Calculated properties

cubic perovskite CsCdF3 [Pm-3m] was studied in LDA (remark: without LO-TO splitting), where its highest phonon wavenumber at q = 0 (without LO–TO splitting) equals 422 cm-1.
Within PBE+D3(BJ), AlBNSb [P-6m2] is found to have a V/N of 19 A^3/atom.
Si2CGe [P-4m2] (-1% uniaxial strain along [110]) was studied in PBE, where its V/N equals 15 A^3/atom.
hexagonal MoTe2 was studied in rev-vdW-DF2, where its ρ_calc equals 7.666 g/cc, its average nearest-neighbor distance equals 2.731 angstrom, its unit-cell parameter a equals 3.534 angstrom, its lattice parameter c equals 14.07 angstrom and its closest interatomic contact involving molybdenum equals 2.731 angstrom. In experiments on it, the density is 7.7 g/cm³ and a = 3.519, c = 13.963 Å (2H hexagonal, powder, 300 K, X-ray pair distribution function refinement).
Within LDA, cubic Laves phase TiCo2 is found to have a V/N of 11 A^3/atom. As measured, it has a volume of 12.55 Å³/atom (diffraction).
Within PET-OMat-S (machine-learned potential), Re3FeSi4 [R3, rhombohedral] is found to have a Voigt–Reuss–Hill shear modulus of 95.23 GPa, a Young's modulus (Voigt–Reuss–Hill average) of 250.5 GPa, a stiffness matrix element C11 of 376.4 GPa, a stiffness matrix element C12 of 177.4 GPa, a stiffness matrix element C13 of 141.7 GPa and a stiffness matrix element C33 of 360.1 GPa.
Within PBEsol, rock-salt LiCl is found to have a calculated lowest direct band-gap energy E_dir of 6.355 eV. As measured, it has a band gap of 9.4 eV.
tetragonal YOCl [P4/nmm, tetragonal] was studied in PBEsol (remark: without LO-TO splitting), where its highest phonon wavenumber at q = 0 (without LO–TO splitting) equals 521 cm-1.
Within PBE, NdCoAl4 [Pmma, orthorhombic] is found to have a formation energy of -0.5 eV/atom.
Within r2SCAN, zinc-blende InAs [F-43m] (+2% uniaxial strain along [111], other dimensions held) is found to have a calculated band gap of 0.0 eV. In experiments on unstrained InAs (zinc blende, F-43m), the band gap is 0.36 eV.
ZrTiCo2P2 [P-4m2, tetragonal] was studied in PET-OMat-S+D3(BJ) (machine-learned potential), where its formation energy equals -1.1 eV/atom.
Within r2SCAN, FeCoNi [P3m1, trigonal] (uniaxial strain ∥ [0001]: -1.5%) is found to have a net magnetization of 1.7 Bohr magnetons per atom. Measurements on unstrained Fe0.333Co0.333Ni0.333 (alloy, Fm-3m) find a saturation moment per atom of 1.702 μB (5 K, SQUID magnetometry).
Within PBEsol, Mg4SSe3 [Pm, monoclinic] is found to have a ρ_calc of 3.018 g/cc, an average nearest-neighbor distance of 2.509 angstrom, a unit-cell parameter a of 6.688 angstrom, a unit-cell edge length b of 4.169 angstrom, a lattice parameter c of 7.226 angstrom and a β (conventional cell) of 90.02 degrees.
K2Ti7Cr2O19 [C2/m, monoclinic] was studied in r2SCAN, where its largest local magnetic moment (spin contribution) equals 2.180 Bohr magnetons.
Within PET-MAD-S 1.6 (machine-learned potential), TaSnPt2Te8 [P2/m, monoclinic] is found to have a formation energy of -0.3 eV/atom.
FeSeO3F [P21/c, monoclinic] was studied in r2SCAN, where its largest local magnetic moment (spin contribution) equals 4.160 Bohr magnetons.
HfTaSi2 [R-3m, rhombohedral] was studied in r2SCAN, where its unit-cell parameter a equals 3.687 angstrom, its lattice parameter c equals 18.23 angstrom, its ρ_calc equals 9.644 g/cc and its average nearest-neighbor distance equals 2.597 angstrom.
Cd3SeTe2 [P3m1, trigonal] (at 1.5 GPa) was studied in HSE06@PBE, where its calculated lowest direct band-gap energy E_dir equals 1.121 eV.
monoclinic CsHSO4 (-1% equibiaxial strain in (100)) was studied in PBE, where its longest O bond length in the first coordination shell equals 1.548 angstrom and its lattice strain perpendicular to the (100) planes equals 0.991 %.
Ag3CuCl2Br2 [R-3m, rhombohedral] (at 1 GPa) was studied in PBE, where its V/N equals 22 A^3/atom.
Within HSE06@PBE, beta-tridymite SiO2 [P63/mmc, hexagonal] (at 2 GPa) is found to have a calculated band gap of 7.2 eV. As measured, SiO2 (amorphous) at ambient pressure has a band gap of 8.9 eV (approximate).
Within r2SCAN, InNbO4 [P-4m2] (at 6 GPa) is found to have a reciprocal of the direction-averaged inverse hole effective mass of 1.481 m₀.
Within PET-OMAD-S+D3(BJ) (machine-learned potential), CdMgCl4 [C2/m] is found to have a wavenumber of the lowest-lying optical phonon at the Brillouin zone centre (negative if imaginary) of 69.49 cm-1.
Within optB88-vdW, B2NP [P-6m2, hexagonal] is found to have a V/N of 13 A^3/atom.